formula  space group  case  method  remark  result  observed
Fe10CoPt  P-1  -  HSE06 hybrid DFT  -  formation energy per atom -0.21 eV/atom  -
Cu3VS3Te  R3m  -  DFT (PBEsol)  without LO-TO splitting  highest optical phonon frequency at Γ 441 cm^-1  -
LiYI4  P-1  -  r2SCAN+D3(BJ)  -  electron effective mass m* 1.13 m_e  -
LaBiO4  C2/c  -  MACE-MPA-0 (machine-learned potential)  -  lowest q = 0 optical phonon frequency ν_opt (minus sign if imaginary) 88.05 cm^-1  -
Ba2RuHgN  P4/mmm  -  HISS  -  electronic DOS in a window of about ±0.2 eV centered on the Fermi energy 0.490 states/eV per atom  -
ordered Mg0.5Hg0.5Se  C2/c  -  HSE06 hybrid DFT  -  computed Eg (direct) 2.233 eV  -
SrZnSi2O6  R-3  on the lattice of SrZnC2O6  r2SCAN+D3(BJ)-ATM  -  reciprocal of the direction-averaged inverse hole effective mass 1.924 m_e  -
Mn3Si  Fm-3m  -1% uniaxial strain along [111]  DFT (PBEsol)  doubtful  volume per atom 10.7 Å³ per atom  unstrained Mn3Si (Fm-3m): volume 11.67 Å³/atom (diffraction)
ordered In0.5Ga2.5PBi2  P3m1  -  DFT (PBEsol)  -  electronic DOS in a window of about ±0.4 eV centered on the Fermi energy 0.197 states/eV per atom  -
MoPd4Ag  Pmmm  under biaxial strain of -1.2% in the (010) plane  r2SCAN meta-GGA  -  maximum first-shell bond length around molybdenum 2.780 angstrom; (010) out-of-plane strain 1.421 %  -
CoCu  P-3m1  -  PET-OMat-S (machine-learned potential)  without LO-TO splitting  highest optical phonon frequency at Γ 267 cm^-1  -
GaBN2  P-6m2  P = 2 GPa  DFT-LDA  doubtful: it relaxed to a cell whose proportions differ from the given one's by over 8%  computed Eg (direct) 1.476 eV  -